DFT results

## LiH2OCl in Cmcm
DFT (PBEsol) results
volume: 10.7 Å³/atom
expt.: volume = 11.26 Å³/atom (173 K, diffraction)